Calculated properties

Within PET-MAD-S 1.6 (machine-learned potential), triclinic Sr2Te3 in #2 is found to have a Voigt–Reuss–Hill shear modulus of 13.23 GPa, a Young's modulus (Voigt–Reuss–Hill average) of 34.92 GPa, a Poisson's ratio νH in the Hill approximation of 0.320, a polycrystalline longitudinal sound velocity of 3.186 km/s, a transverse wave speed cT in a polycrystalline solid of 1.641 km/s and a Debye temperature from elastic constants of 163.1 K.
LuOF in R-3m was studied in PBEsol, where its Voigt–Reuss–Hill shear modulus equals 68.61 GPa, its Young's modulus (Voigt–Reuss–Hill average) equals 179.2 GPa, its stiffness matrix element C11 equals 253.9 GPa, its stiffness matrix element C12 equals 114.4 GPa and its stiffness matrix element C13 equals 110.6 GPa.
Within EAM (force field), monoclinic Ni5Fe in #12 is found to have a Voigt–Reuss–Hill shear modulus of 75.82 GPa, a Young's modulus (Voigt–Reuss–Hill average) of 197.6 GPa, a Poisson's ratio νH in the Hill approximation of 0.303, a polycrystalline longitudinal sound velocity of 5.528 km/s, a transverse wave speed cT in a polycrystalline solid of 2.937 km/s and a Debye temperature from elastic constants of 439.4 K.
tetragonal Ga5As2Bi3 in #119 was studied in PET-MAD-S 1.6 (machine-learned potential), where its Voigt–Reuss–Hill shear modulus equals 30.43 GPa, its Young's modulus (Voigt–Reuss–Hill average) equals 75.78 GPa, its stiffness matrix element C11 equals 93.71 GPa, its stiffness matrix element C12 equals 19.30 GPa, its stiffness matrix element C13 equals 36.31 GPa and its stiffness matrix element C33 equals 74.72 GPa.
rhombohedral InMoO2 in #166 was studied in PET-MAD-S 1.6 (machine-learned potential), where its Voigt–Reuss–Hill shear modulus equals 61.49 GPa, its Young's modulus (Voigt–Reuss–Hill average) equals 161.8 GPa, its stiffness matrix element C11 equals 258.5 GPa, its stiffness matrix element C12 equals 159.3 GPa, its stiffness matrix element C13 equals 43.36 GPa and its stiffness matrix element C33 equals 308.9 GPa.
hexagonal NaRb2P in #194 was studied in SevenNet-0 (machine-learned potential), where its Voigt–Reuss–Hill shear modulus equals 6.44 GPa, its Young's modulus (Voigt–Reuss–Hill average) equals 16.82 GPa, its stiffness matrix element C11 equals 24.01 GPa, its stiffness matrix element C12 equals 12.99 GPa, its stiffness matrix element C13 equals 10.84 GPa and its stiffness matrix element C33 equals 16.24 GPa.
Within rigid-ion Morse (force field), tetragonal TiMgO3 in #87 is found to have a Voigt–Reuss–Hill shear modulus of 35.00 GPa, a Young's modulus (Voigt–Reuss–Hill average) of 91.06 GPa, a stiffness matrix element C11 of 101.9 GPa, a stiffness matrix element C12 of 38.98 GPa, a stiffness matrix element C13 of 58.14 GPa and a stiffness matrix element C33 of 231.0 GPa.
Within SevenNet-0 (machine-learned potential), orthorhombic Al2K2O2TeS in #25 is found to have a Voigt–Reuss–Hill shear modulus of 9.14 GPa, a Young's modulus (Voigt–Reuss–Hill average) of 25.40 GPa, a Poisson's ratio νH in the Hill approximation of 0.390, a polycrystalline longitudinal sound velocity of 4.140 km/s, a transverse wave speed cT in a polycrystalline solid of 1.762 km/s and a Debye temperature from elastic constants of 209.0 K.
Hg3BeS2Se2 in Cmm2 was studied in PBEsol, where its Voigt–Reuss–Hill shear modulus equals 20.56 GPa, its Young's modulus (Voigt–Reuss–Hill average) equals 55.46 GPa, its Poisson's ratio νH in the Hill approximation equals 0.349, its polycrystalline longitudinal sound velocity equals 3.483 km/s, its transverse wave speed cT in a polycrystalline solid equals 1.678 km/s and its Debye temperature from elastic constants equals 195.6 K.
Within r2SCAN, BaSrGe2Se4 in P2/m is found to have a Voigt–Reuss–Hill shear modulus of 28.99 GPa, a Young's modulus (Voigt–Reuss–Hill average) of 72.75 GPa, a Poisson's ratio νH in the Hill approximation of 0.255, a polycrystalline longitudinal sound velocity of 4.171 km/s and a transverse wave speed cT in a polycrystalline solid of 2.392 km/s.
Within PET-MAD-S 1.6 (machine-learned potential), trigonal PbLi2F6 in #150 is found to have a Voigt–Reuss–Hill shear modulus of 20.00 GPa, a Young's modulus (Voigt–Reuss–Hill average) of 51.87 GPa, a stiffness matrix element C11 of 75.09 GPa, a stiffness matrix element C12 of 34.00 GPa, a stiffness matrix element C13 of 27.28 GPa and a stiffness matrix element C33 of 60.21 GPa.
Within PET-OMat-S (machine-learned potential), orthorhombic MnK2Se2 in #72 (remark: not the ground state) is found to have a Voigt–Reuss–Hill shear modulus of 9.55 GPa, a Young's modulus (Voigt–Reuss–Hill average) of 24.83 GPa, a Poisson's ratio νH in the Hill approximation of 0.300, a polycrystalline longitudinal sound velocity of 3.282 km/s, a transverse wave speed cT in a polycrystalline solid of 1.755 km/s and a Debye temperature from elastic constants of 185.4 K.
Within PET-OMat-S+D3(BJ) (machine-learned potential), ZrTeHI in R3m is found to have a Voigt–Reuss–Hill shear modulus of 27.81 GPa, a Young's modulus (Voigt–Reuss–Hill average) of 69.04 GPa, a stiffness matrix element C11 of 121.8 GPa, a stiffness matrix element C12 of 29.97 GPa, a stiffness matrix element C13 of 15.67 GPa and a stiffness matrix element C33 of 60.80 GPa.
orthorhombic Bi2BaS4 in #63 was studied in PET-MAD-S 1.6 (machine-learned potential), where its Voigt–Reuss–Hill shear modulus equals 21.25 GPa, its Young's modulus (Voigt–Reuss–Hill average) equals 56.44 GPa, its Poisson's ratio νH in the Hill approximation equals 0.328, its polycrystalline longitudinal sound velocity equals 3.764 km/s, its transverse wave speed cT in a polycrystalline solid equals 1.905 km/s and its Debye temperature from elastic constants equals 210.2 K.
CaO was studied in PET-OMat-S (machine-learned potential), where its Voigt–Reuss–Hill shear modulus equals 72.17 GPa, its Young's modulus (Voigt–Reuss–Hill average) equals 177.1 GPa, its stiffness matrix element C11 equals 204.1 GPa, its stiffness matrix element C12 equals 59.88 GPa, its stiffness matrix element C44 equals 72.22 GPa and its Poisson's ratio νH in the Hill approximation equals 0.227. When it is measured, the shear modulus is 81.2 GPa (lime, 298 K), the Young's modulus is 181 GPa (polycrystal, 273 K), the C11 is 226 GPa, the C12 is 59 GPa (NaCl type, single crystal, 298 K, adiabatic), the C44 is 81 GPa (single crystal, single-crystal ultrasonics) and the Poisson's ratio is 0.218 (rock salt, 298 K, Hill average of single-crystal constants, pulse ultrasonics).
tetragonal CaSrTe4 in #125 was studied in PET-OMat-S (machine-learned potential), where its Voigt–Reuss–Hill shear modulus equals 19.88 GPa, its Young's modulus (Voigt–Reuss–Hill average) equals 49.97 GPa, its stiffness matrix element C11 equals 59.32 GPa, its stiffness matrix element C12 equals 38.02 GPa, its stiffness matrix element C13 equals 16.92 GPa and its stiffness matrix element C33 equals 51.88 GPa.
trigonal Zn8Sc3Hf in #156 was studied in MACE-MPA-0 (machine-learned potential), where its Voigt–Reuss–Hill shear modulus equals 46.11 GPa, its Young's modulus (Voigt–Reuss–Hill average) equals 117.1 GPa, its stiffness matrix element C11 equals 146.4 GPa, its stiffness matrix element C12 equals 50.21 GPa, its stiffness matrix element C13 equals 55.32 GPa and its stiffness matrix element C33 equals 148.2 GPa.
Within MACE-MPA-0 (machine-learned potential), Zn2SeO in P-4m2 is found to have a Voigt–Reuss–Hill shear modulus of 28.02 GPa, a Young's modulus (Voigt–Reuss–Hill average) of 75.31 GPa, a stiffness matrix element C11 of 135.4 GPa, a stiffness matrix element C12 of 53.49 GPa, a stiffness matrix element C13 of 66.93 GPa and a stiffness matrix element C33 of 88.74 GPa.
tetragonal NpBr4 in #141 was studied in SevenNet-0 (machine-learned potential), where its Voigt–Reuss–Hill shear modulus equals 8.34 GPa, its Young's modulus (Voigt–Reuss–Hill average) equals 21.89 GPa, its stiffness matrix element C11 equals 57.15 GPa, its stiffness matrix element C12 equals 7.72 GPa, its stiffness matrix element C13 equals 10.34 GPa and its stiffness matrix element C33 equals 20.96 GPa.
Within MACE-MPA-0 (machine-learned potential), rhombohedral Al7Sb5As2 in #160 is found to have a Voigt–Reuss–Hill shear modulus of 25.71 GPa, a Young's modulus (Voigt–Reuss–Hill average) of 67.06 GPa, a stiffness matrix element C11 of 94.65 GPa, a stiffness matrix element C12 of 38.38 GPa, a stiffness matrix element C13 of 35.56 GPa and a stiffness matrix element C33 of 105.7 GPa.
rhombohedral CoTaSi in #166 was studied in SevenNet-l3i5 (machine-learned potential), where its Voigt–Reuss–Hill shear modulus equals 52.87 GPa, its Young's modulus (Voigt–Reuss–Hill average) equals 143.8 GPa, its stiffness matrix element C11 equals 250.4 GPa, its stiffness matrix element C12 equals 161.7 GPa, its stiffness matrix element C13 equals 133.5 GPa and its stiffness matrix element C33 equals 198.5 GPa.
Ag2Cu7 in P-31m was studied in SevenNet-l3i5 (machine-learned potential), where its Voigt–Reuss–Hill shear modulus equals 32.09 GPa, its Young's modulus (Voigt–Reuss–Hill average) equals 89.08 GPa, its stiffness matrix element C11 equals 194.9 GPa, its stiffness matrix element C12 equals 116.8 GPa, its stiffness matrix element C13 equals 92.54 GPa and its stiffness matrix element C33 equals 201.1 GPa.
Within MEAM (force field), tetragonal NiCo2Fe9 in #123 is found to have a Voigt–Reuss–Hill shear modulus of 72.10 GPa, a Young's modulus (Voigt–Reuss–Hill average) of 191.9 GPa, a stiffness matrix element C11 of 332.3 GPa, a stiffness matrix element C12 of 74.49 GPa, a stiffness matrix element C13 of 164.4 GPa and a stiffness matrix element C33 of 233.2 GPa.
tetragonal Mn8Pt in #139 was studied in PET-OMat-S (machine-learned potential), where its Voigt–Reuss–Hill shear modulus equals 76.03 GPa, its Young's modulus (Voigt–Reuss–Hill average) equals 179.7 GPa, its stiffness matrix element C11 equals 196.8 GPa, its stiffness matrix element C12 equals -2.47 GPa, its stiffness matrix element C13 equals 71.51 GPa and its stiffness matrix element C33 equals 185.7 GPa.
Within SevenNet-0 (machine-learned potential), cubic In2Ti6O in #225 is found to have a Voigt–Reuss–Hill shear modulus of 28.88 GPa, a Young's modulus (Voigt–Reuss–Hill average) of 81.34 GPa, a stiffness matrix element C11 of 169.6 GPa, a stiffness matrix element C12 of 136.3 GPa, a stiffness matrix element C44 of 41.78 GPa and a Poisson's ratio νH in the Hill approximation of 0.408.
Within PET-OMat-S (machine-learned potential), monoclinic GaIn7As4P4 in #6 is found to have a Voigt–Reuss–Hill shear modulus of 29.22 GPa, a Young's modulus (Voigt–Reuss–Hill average) of 74.18 GPa, a Poisson's ratio νH in the Hill approximation of 0.269, a theoretical Vickers hardness (Hv, empirical model) of 4.412 GPa, a polycrystalline longitudinal sound velocity of 4.330 km/s and a transverse wave speed cT in a polycrystalline solid of 2.433 km/s.
Within SevenNet-0 (machine-learned potential), rhombohedral AlAuSe2 in #160 is found to have a Voigt–Reuss–Hill shear modulus of 7.42 GPa, a Young's modulus (Voigt–Reuss–Hill average) of 20.67 GPa, a stiffness matrix element C11 of 87.10 GPa, a stiffness matrix element C12 of 71.74 GPa, a stiffness matrix element C13 of 15.25 GPa and a stiffness matrix element C33 of 19.90 GPa.
Within SevenNet-0 (machine-learned potential), Ni4CoAl5 in P4/mmm is found to have a Voigt–Reuss–Hill shear modulus of 44.77 GPa, a Young's modulus (Voigt–Reuss–Hill average) of 123.6 GPa, a stiffness matrix element C11 of 198.4 GPa, a stiffness matrix element C12 of 157.6 GPa, a stiffness matrix element C13 of 158.7 GPa and a stiffness matrix element C33 of 204.0 GPa.
Within PET-OMAD-S (machine-learned potential), orthorhombic Zr2N2Te in #71 is found to have a Voigt–Reuss–Hill shear modulus of 47.94 GPa, a Young's modulus (Voigt–Reuss–Hill average) of 125.4 GPa, a ΔE relative to P63/mmc of 59.70 meV per atom, a Poisson's ratio νH in the Hill approximation of 0.307, a polycrystalline longitudinal sound velocity of 5.429 km/s and a transverse wave speed cT in a polycrystalline solid of 2.863 km/s.
hexagonal Co5Rh in #189 was studied in PET-OMat-S (machine-learned potential), where its Voigt–Reuss–Hill shear modulus equals 88.15 GPa, its Young's modulus (Voigt–Reuss–Hill average) equals 220.4 GPa, its stiffness matrix element C11 equals 269.1 GPa, its stiffness matrix element C12 equals 98.45 GPa, its stiffness matrix element C13 equals 72.81 GPa and its stiffness matrix element C33 equals 296.5 GPa.
tetragonal ZnRh6Ir in #123 was studied in PBEsol, where its Voigt–Reuss–Hill shear modulus equals 144.1 GPa, its Young's modulus (Voigt–Reuss–Hill average) equals 367.9 GPa, its stiffness matrix element C11 equals 429.1 GPa, its stiffness matrix element C12 equals 203.8 GPa, its stiffness matrix element C13 equals 201.6 GPa and its stiffness matrix element C33 equals 400.7 GPa.
tetragonal AlAgGeO4 in #82 (I-4 order with 33% unlike pairs) was studied in MACE-MPA-0 (machine-learned potential), where its Voigt–Reuss–Hill shear modulus equals 21.60 GPa, its Young's modulus (Voigt–Reuss–Hill average) equals 57.22 GPa, its stiffness matrix element C11 equals 87.84 GPa, its stiffness matrix element C12 equals 31.52 GPa, its stiffness matrix element C13 equals 44.53 GPa and its stiffness matrix element C33 equals 72.28 GPa.